Simulation summary

DFT-r2SCAN predicts that hexagonal OZr has an elastic shear modulus of 127 GPa and an elastic modulus (E) of 316 GPa.

linear response in r2SCAN gives Ba₂CuZn (P6₃/mmc, #194) a λ_ep of 0.49.

DFT-HSE06 gives Al₃BN₄ (Cm, #8) a calculated minimum direct energy gap of 5.31 eV.

In the lab, Mg2Ge (Fm-3m) shows a thermal conductivity of 6.28 W/(m K) (300 K, measured total) and a thermal conductivity of 13 W/(m K) (298 K, undoped). DFT-r2SCAN predicts that antifluorite Mg2Ge (Fm-3m) has a lattice thermal conductivity along the a axis at 300 K from the Boltzmann transport equation with r2SCAN of 10.15 W m-1 K-1, a phonon thermal conductivity along b at 300 K from r²SCAN Boltzmann transport calculations of 10.15 W m-1 K-1, a lattice thermal conductivity κ_L in the c direction at 300 K from the phonon BTE with the r2SCAN functional of 10.15 W m-1 K-1, a cutoff MFP giving half of the total lattice thermal conductivity at 300 K by the BTE with the r2SCAN meta-GGA of 14.6 nm, a Tr(κ_L)/3 of the isotopically pure material at 300 K (BTE, r2SCAN functional) of 10.86 W m-1 K-1 and a Γ_4ph/Γ_total of heat-carrying phonons at 300 K (r2SCAN, BTE) of 7.9 %.

DFT-r2SCAN predicts that the (0 1 0) surface plane of O₁₂YZr₅ (P1, #1) has a specific surface energy of 1.30 J m-2.

DFT-r2SCAN predicts that the (1 1 0) surface plane of α-AgMgSb (remark: perhaps lowered by a distortion) has a specific surface energy of 0.52 J m-2.

DFT-r2SCAN predicts that Cu₅P₃Sr (Cmcm, #63) has a ρ of 6.11 g/cc, an E_hull (compound itself excluded from the hull) of -5 meV/atom, a crystal binding energy relative to isolated atoms of 3.92 eV per atom and a N(E_F) of 0.35 per eV per atom.

DFT-r2SCAN gives CsHS (I4/m, #87) a bulk modulus of 16 GPa.

r2SCAN+rVV10 predicts that the (113) surface of RhZn6 (C2/c) has an electron work function of 4.53 eV.

Boltzmann equation in PET-MAD, on a structure that the potential relaxed and DFT didn't gives AgZnGaTe3 (Cm) (temperature: 300, grain: 20) an average lattice thermal conductivity at 300 K from the Boltzmann transport equation with a machine-learned potential of 3.73 W m-1 K-1, a phonon thermal conductivity in the direction of highest conductivity at 300 K from Boltzmann transport calculations with an ML potential of 3.82 W m-1 K-1, a lowest directional lattice thermal conductivity at 300 K from the Boltzmann transport equation with a machine-learning interatomic potential of 3.59 W m-1 K-1, a ratio of largest to smallest principal lattice thermal conductivity at 300 K from the phonon Boltzmann equation with a machine-learnt potential of 1.07, an average lattice thermal conductivity without isotope scattering at 300 K from the Boltzmann transport equation with a machine-learned interatomic potential of 3.76 W m-1 K-1 and an average phonon linewidth as a percentage of frequency at 300 K from a BTE calculation with a machine learning potential (MLP) of 1.77 %.

DFT-PBEsol gives C₄HfTa₃ (Pm3̄m, #221) a square-wire resistivity ρ (w = 8 nm, T = 300 K) of 20.9 μΩ·cm.

DFT-r2SCAN predicts that double perovskite CrMn₂O₆Sb has an elastic shear modulus of 92 GPa and an elastic modulus (E) of 237 GPa.